Benchmark for Ru2Hg2O7 pyrochlore

Lattice constant a: calculated: DFT (PBE) 10.29 Å | lab: 10.201 Å (293 K, diffraction)
Volume: calculated: DFT (PBE) 12.39 Å³/atom; r2SCAN meta-GGA 12.15 Å³/atom; MACE-MPA-0 (machine-learned potential) 12.68 Å³/atom; HSE06+D3 11.82 Å³/atom; r²SCAN+rVV10 12.03 Å³/atom | lab: 12.06 Å³/atom (293 K, diffraction)
Néel temperature: calculated: r2SCAN meta-GGA 40 K | lab: 108 K (from the heat capacity); 107 K (pyrochlore, coincides with metal-insulator transition)